First-principles data

PBEsol run on orthorhombic LiGaAsCl (space group #24), +2% biaxial strain in the (010) plane finished: V/N = 23 Å³/atom
PBE+U run on monoclinic SrFePO₅ (space group #5) finished: V/N = 14 Å³/atom
PET-OMat-S (machine-learned potential) run on Ta₃AlC₂ MAX phase, -2.4% biaxial strain in the (10-10) plane finished: E(ε) − E(0) = 21.77 meV/atom, ⟨σ∥⟩ (tension positive) = -11.07 GPa
PBE+D3 run on neighborite (sodium magnesium fluoride), +4.5% uniaxial strain along [100] finished: average electron effective mass = 0.53 m0
rigid-ion Morse (force field) run on tetragonal germania, at 4.5 GPa finished: V/N = 9 Å³/atom [lab value: GeO2 (P42/mnm) at ambient pressure: volume 9.26 Å³/atom (diffraction)]
LDA run on orthorhombic AgMg₂GaSe₄ (space group #31), +3.6% biaxial strain in the (010) plane finished: E(ε) − E(0) = 14.62 meV/atom, ⟨σ∥⟩ (tension positive) = 2.607 GPa
GLLB-SC run on Ge₄SSeTe₂, 2D sheet, +3% biaxial strain in its plane finished: average electron effective mass = 0.26 m0
PET-MAD-S 1.6 (machine-learned potential) run on trigonal Nb₂Mo₂CP₃ (space group #156) finished: bulk modulus K = 199 GPa
PET-OMat-S (machine-learned potential) run on cubic Mg₃As₂ (magnesium arsenide) (space group #224) finished: V/N = 24 Å³/atom [lab value: volume 22.70 Å³/atom (diffraction)]
PBE run on orthorhombic WGeSi (space group #65) finished: computed band gap = 0.0 eV
LDA run on FeB-type hafnium monosilicide finished: distance from silicon to the furthest atom in its first coordination sphere = 2.852 Å
PBE+D4 run on 3C-silicon carbide (space group #216) finished: total energy with respect to the R3m structure = 0.42 meV/atom
optB86b-vdW run on zinc-blende tantalum carbide finished: stiffness matrix element C44 = 84.47 GPa, νH = 0.345, polycrystalline longitudinal sound velocity = 5.427 km s⁻¹, isotropic aggregate VS = 2.641 km s⁻¹, ΘD (elastic) = 366.7 K [lab value: TaC (Fm-3m): Poisson's ratio 0.24 (experiment of Brown et al. 1966); TaC (rock salt, Fm-3m): Debye temperature 590 K (powder, calorimetric, specific heat)]
r2SCAN run on rhombohedral TaMo (space group #166), at 6 GPa finished: DOS near EF (about ±0.2 eV) = 0.826 states/eV per atom, average band velocity magnitude at EF = 6.337 10⁵ m/s
r2SCAN run on CaHfO3 (space group Pm-3m), on the lattice of SrHfO3 finished: lowest optical phonon frequency at Γ (imaginary shown as negative) = -159.7 cm-1
r2SCAN run on orthorhombic SnSi₃C₄ (space group #38) finished: directional harmonic mean hole mass ⟨1/mh*⟩⁻¹ = 0.453 m0